[PBE+D3(BJ)] rhombohedral As2Te2Se in R3m, on the lattice of As2Te2S: K_0 = 70 GPa
[DFT (PBEsol)] W2IrPt in Pmm2: K_0 = 349 GPa
[DFT (PBEsol)] Li3NbS4 in P-43m: K_0 = 11 GPa
[DFT-LDA] 1T-platinum(IV) selenide in P-3m1: K_0 = 76 GPa
[MACE-MPA-0 (machine-learned potential)] monoclinic Ge4HfSnO8 in P2/m (remark: doubtful: it relaxed to a cell whose proportions differ from the given one's by over 8%): K_0 = 57 GPa
[PBE+D3(BJ)] monoclinic ZrSnSe4 in P2/m: K_0 = 35 GPa
[PBE+D3(BJ)] HfSe2 in Pa-3: K_0 = 93 GPa
[PET-OMat-S (machine-learned potential)] monoclinic Fe5Ni in C2/m: K_0 = 152 GPa
[DFT (PBEsol)] monoclinic YAl2InN4 in P2/m: K_0 = 205 GPa
[PET-OMat-S (machine-learned potential)] orthorhombic LiScSTe in Pmm2: K_0 = 50 GPa
[PET-OMat-S (machine-learned potential)] orthorhombic HfVO4 in Pmc21: K_0 = 77 GPa
[PET-OMAD-S (machine-learned potential)] β-germanium(II) telluride: K_0 = 53 GPa; vs lab value: GeTe (R3m): bulk modulus = 35 GPa (synchrotron powder XRD in a diamond anvil cell)